First-principles data

## MgGaAlO₄ (space group Imma, No. 74), Zn atom occupying a Mg lattice site (ZnMg), 1 in 4
DFT (PBEsol) results
calculated widest gap near the Fermi level: 3.662 eV
calculated gap between filled and empty levels: 3.662 eV

## Rb₂O₆IBr (space group R3m, No. 160), N atom occupying an O lattice site (NO) (next to 1 I), 16.7% N
HSEsol results
remark: doubtful
calculated widest gap near the Fermi level: 2.053 eV

## In₂GaAlN₄ (space group I4̄, No. 82), Hg atom occupying a Ga lattice site (HgGa), 1 in 4
HSE06+D4 results
remark: doubtful
calculated widest gap near the Fermi level: 0.521 eV
net spin moment of the cell: 1 μB

## 4H-SiC, Sb atom occupying a Si lattice site (SbSi) (site 2 of 2), 1 in 16
PBE+D3(BJ) results
calculated widest gap near the Fermi level: 2.184 eV
calculated gap between filled and empty levels: 0.000 eV
experiment: undoped SiC (4H, P63mc): band gap 3.26 eV (300 K)

## Al₂InN₃ (space group Cmc2₁, No. 36), neutral Al on the In site (AlIn), 48-atom cell
DFT (PBE) results
calculated widest gap near the Fermi level: 2.209 eV
calculated gap between filled and empty levels: 2.209 eV

## ScAlO3 (space group R3c), Ga substituting for Al, 1 in 8
r2SCAN meta-GGA results
calculated widest gap near the Fermi level: 5.249 eV
calculated gap between filled and empty levels: 5.249 eV

## zinc-blende AlP, As atom occupying a P lattice site (AsP), 1 in 16
DFT (PBE) results
calculated widest gap near the Fermi level: 1.541 eV
calculated gap between filled and empty levels: 1.541 eV
experiment: undoped AlP (zinc blende, F-43m): band gap 2.43 eV (298 K)

## MnFe₂Al (space group I4/mmm, No. 139)
HSE06 hybrid DFT results
calculated widest gap near the Fermi level: 0.241 eV
calculated gap between filled and empty levels: 0.241 eV
largest spin moment on one atom: 3.069 μB

## MgZnSe₂ (space group P6₃mc, No. 186), Sb atom occupying a Mg lattice site (SbMg), 12.5% Sb
HSE06 hybrid DFT results
calculated widest gap near the Fermi level: 1.300 eV
calculated gap between filled and empty levels: 0.000 eV
net spin moment of the cell: 0.999 μB
largest spin moment on one atom: 0.195 μB

## 4H-ZnS (space group P6₃mc, No. 186), In atom occupying a Zn lattice site (InZn) (site 1 of 2), 1 in 16
HSE06 hybrid DFT results
calculated widest gap near the Fermi level: 2.313 eV
calculated gap between filled and empty levels: 0.000 eV
experiment: undoped ZnS (4H, P63mc): band gap 3.85 eV

## SnGeSi₂O₈ (space group Cmm2, No. 35), neutral Si-site vacancy (VSi) (site 2 of 2), 24-atom cell
HSE06 hybrid DFT results
calculated widest gap near the Fermi level: 2.735 eV
calculated gap between filled and empty levels: 0.000 eV
net spin moment of the cell: 4 μB
largest spin moment on one atom: 0.648 μB

## Ga₃AlN₃P (space group Cm, No. 8), Zn atom occupying a Ga lattice site (ZnGa) (site 3 of 3), 5.56% Zn
HSE06 hybrid DFT results
calculated widest gap near the Fermi level: 0.366 eV
calculated gap between filled and empty levels: 0.000 eV

## SiGe (space group Cm)
DFT (PBE) results
calculated widest gap near the Fermi level: 0.500 eV
calculated gap between filled and empty levels: 0.500 eV
experiment: Si0.5Ge0.5 (alloy, amorphous): optical gap 1.45 eV (film, hydrogenated a-Si,Ge:H, about 50 at.% Ge, glow discharge, Tauc plot)

## MgZn₂O₃ (space group Imm2, No. 44), Mn atom occupying a Zn lattice site (MnZn), 10% Mn
r2SCAN meta-GGA results
calculated widest gap near the Fermi level: 0.891 eV
calculated gap between filled and empty levels: 0.891 eV
experiment: MgZn2O3 (alloy, P63mc): band gap 3.99 eV (film, optical transmission)

## SnSiO₄ (space group I4₁/amd, No. 141), neutral Si on the Sn site (SiSn), 36-atom cell
HSE06@PBE results
calculated widest gap near the Fermi level: 3.271 eV
calculated gap between filled and empty levels: 3.271 eV

## Cd₂ZnS₂Se (space group P3m1, No. 156), neutral Cd-site vacancy (VCd) (site 1 of 4), 36-atom cell
DFT (PBEsol) results
remark: doubtful: the moment doesn't fit the electron count, so bands are partly filled on this k-mesh
calculated widest gap near the Fermi level: 0.705 eV
calculated gap between filled and empty levels: 0.000 eV

## Ga2PAs (space group Cm), neutral As vacancy (site 1 of 2), 32-atom cell
PBEsol+D3(BJ) results
calculated widest gap near the Fermi level: 0.774 eV
calculated gap between filled and empty levels: 0.000 eV
experiment: undoped GaP0.5As0.5 (alloy, F-43m): band gap 2.05 eV

## GeSi₁₁ (space group Cm, No. 8)
HSE06 hybrid DFT results
calculated widest gap near the Fermi level: 1.130 eV
calculated gap between filled and empty levels: 1.130 eV

## YScGaN₃ (space group P3m1, No. 156), C atom occupying a N lattice site (CN) (next to 3 Ga and 3 Sc), 1 in 12
DFT-LDA results
remark: doubtful: the moment doesn't fit the electron count, so bands are partly filled on this k-mesh
calculated widest gap near the Fermi level: 0.311 eV
calculated gap between filled and empty levels: 0.000 eV

## GaAl₂N₃ (space group P3m1, No. 156), neutral Al on the Ga site (AlGa) (site 1 of 2), 48-atom cell
HSE06@PBE results
calculated widest gap near the Fermi level: 4.625 eV
calculated gap between filled and empty levels: 4.625 eV
experiment: GaAl2N3 (alloy, P63mc): band gap 4.87 eV (film, optical transmittance and reflectance)

## Sn2GeSiO8 (space group C2), neutral Si-on-Sn antisite, 24-atom cell
HSE06@PBE results
calculated widest gap near the Fermi level: 4.810 eV
calculated gap between filled and empty levels: 4.810 eV

## Ba₂SrTi₃O₉ (space group P4mm, No. 99), Zr atom occupying a Ti lattice site (ZrTi) (site 2 of 3), 1 in 6
DFT (PBE) results
calculated widest gap near the Fermi level: 2.411 eV
calculated gap between filled and empty levels: 2.411 eV

## Ge₂STe (space group Cm, No. 8)
HSE06@PBE results
calculated widest gap near the Fermi level: 0.632 eV
calculated gap between filled and empty levels: 0.632 eV

## Sb2S3 (space group Pnma), Sn substituting for Sb (3-fold site), 1 in 16
PBE+D3(BJ) results
calculated widest gap near the Fermi level: 0.909 eV
calculated gap between filled and empty levels: 0.000 eV
experiment: undoped Sb2S3 (orthorhombic, Pnma): band gap 1.72 eV (298 K, direct)